Within B3LYP, ThZn$_8$Cu$_{16}$Ge$_7$S$_{32}$ [Cm] is found to have a mean atomic volume of 20.2 Å^3/atom.
Cr$_4$Rb$_2$O$_{13}$ [P2$_1$/c] was studied in r²SCAN, where its mean atomic volume equals 16.9 Å^3/atom. Measurements on it find a volume of 16.96 Å³/atom (diffraction).